Computed values

With revPBE, we obtain for ZnIn2Se4 (space group Aem2) (+2.4% biaxial strain in the (001) plane) a computed direct gap E<sub>g</sub>,dir of 1.050 eV. Experiment gives unstrained ZnIn2Se4 (alloy, I-42m) a smallest direct gap of 1.82 eV.

Calculations on a two-dimensional crystal of CaH<sub>4</sub>ZnO<sub>4</sub> (-1% biaxial strain in its plane) with HSE06@PBE yield a computed direct gap E<sub>g</sub>,dir of 4.733 eV.

With optB88-vdW, we obtain for cubic double perovskite Ba<sub>2</sub>MgWO<sub>6</sub> (-1.6% biaxial strain in the (001) plane) a computed direct gap E<sub>g</sub>,dir of 2.834 eV.

With DFT-PBEsol, we obtain for 24R-SiC (space group R3m) (+2% biaxial strain in the (0001) plane) a computed direct gap E<sub>g</sub>,dir of 2.688 eV. In the lab, unstrained SiC (3C, F-43m) shows a smallest direct gap of 6.0 eV (298 K).

Calculations on a two-dimensional crystal of Bi<sub>2</sub>BrICl<sub>4</sub> (+1% biaxial strain in its plane) with HSE06@PBE yield a computed direct gap E<sub>g</sub>,dir of 3.933 eV.

With GW (G₀W₀@PBE), we obtain for InY<sub>2</sub>AlN<sub>4</sub> (space group P-4m2) (+1% uniaxial strain along [100]) a computed direct gap E<sub>g</sub>,dir of 1.470 eV.

Calculations on ordered Hf<sub>0.75</sub>Zr<sub>0.25</sub>O<sub>2</sub> (space group I-42m) with HSE06+D3(BJ)-ATM yield a computed direct gap E<sub>g</sub>,dir of 6.182 eV.

Calculations on MgSc<sub>6</sub>HfO<sub>12</sub> (space group C2) with PW91 yield a computed direct gap E<sub>g</sub>,dir of 4.029 eV.

With DFT-PBE, we obtain for ordered ZnS<sub>0.5</sub>Se<sub>0.5</sub> (space group R3m) (-0.8% uniaxial strain along [0001]) a computed direct gap E<sub>g</sub>,dir of 1.577 eV.

Calculations on WS<sub>2</sub> (space group P6<sub>3</sub>/mmc) (-1% uniaxial strain along [11-20]) with DFT (LDA) yield a computed direct gap E<sub>g</sub>,dir of 1.975 eV. When unstrained WS2 (P63/mmc) is measured, the smallest direct gap is 1.97 eV (spectroscopic ellipsometry).

With hybrid DFT (HSE06), we obtain for Hg2Zn2S3Se (space group P3m1) a computed direct gap E<sub>g</sub>,dir of 1.223 eV.

Calculations on Li2Sr6SbAsO12 (space group R-3) (-1.6% biaxial strain in the (11-20) plane) with HSE06@PBE yield a computed direct gap E<sub>g</sub>,dir of 5.371 eV.

With HSE06@PBE, we obtain for MgCd2SeTe2 (space group P3m1) (-2.4% uniaxial strain along [1-100], other dimensions held) a computed direct gap E<sub>g</sub>,dir of 1.577 eV.

With GW (G₀W₀@PBEsol), we obtain for cubic BaTiO3 (space group Pm-3m) a computed direct gap E<sub>g</sub>,dir of 3.269 eV. In the lab, it shows a band gap of 3.41 eV (thermal gap from high-temperature equilibrium conductivity (above 600 C), conductivity minimum vs PO2).

With DFT-PBEsol, we obtain for K<sub>2</sub>TaNbO<sub>6</sub> (space group Pm) (+3% uniaxial strain along [001]) a computed direct gap E<sub>g</sub>,dir of 2.612 eV.

Calculations on aurivilliusite (Hg<sub>2</sub>OI) (+1.6% uniaxial strain along [100], other dimensions held) with DFT (LDA) yield a computed direct gap E<sub>g</sub>,dir of 0.966 eV.

Calculations on Sc<sub>2</sub>AlN<sub>3</sub> (space group P-3m1) with PBEsol0 yield a computed direct gap E<sub>g</sub>,dir of 3.695 eV.

With PBE0@PBE, we obtain for Na<sub>5</sub>InSe<sub>2</sub>S<sub>2</sub> (space group P2<sub>1</sub>) (+0.5% uniaxial strain along [001]) a computed direct gap E<sub>g</sub>,dir of 3.362 eV.

Calculations on ordered Ge<sub>0.5</sub>Si<sub>0.5</sub>O<sub>2</sub> (space group P2<sub>1</sub>/c) with HSE06@PBE yield a computed direct gap E<sub>g</sub>,dir of 4.958 eV.

Calculations on zinc blende CdS (space group F-43m) with mBJ yield a computed direct gap E<sub>g</sub>,dir of 2.644 eV. As measured, it has a band gap of 2.42 eV (sphalerite, 298 K).

With DFT-PBE, we obtain for BaO (space group P4/nmm) (on the lattice of PbO) a computed direct gap E<sub>g</sub>,dir of 2.644 eV. Experimentally, unstrained BaO (NaCl type, Fm-3m) has a smallest direct gap of 3.98 eV (single crystal, 2 K, direct gap at X point).

With DFT-PBE, we obtain for rock salt YN (space group Fm-3m) a computed direct gap E<sub>g</sub>,dir of 0.610 eV. As measured, YN (Fm-3m) has a smallest direct gap of 1.45 eV (powder, optical absorption edge).

With PBE+D4, we obtain for B8 MgTe a computed direct gap E<sub>g</sub>,dir of 1.892 eV. Measurements on MgTe (F-43m) find a band gap of 3.6 eV.

Calculations on AlSb (space group F-43m) (+1.6% uniaxial strain along [110], other dimensions held) with GW (G₀W₀@PBEsol) yield a computed direct gap E<sub>g</sub>,dir of 1.833 eV. Measurements on unstrained AlSb (F-43m) find a smallest direct gap of 2.2 eV (Gamma-point gap).